Simulation summary

1. Au(111) surface in #225, 12.0 Å film: PBEsol work function 5.30 eV [measured: work function 5.31 eV ((111) face)]
2. Ni2HfTiO6 in #146: BLYP calculated widest gap near the Fermi level 1.102 eV, calculated gap between filled and empty levels 1.102 eV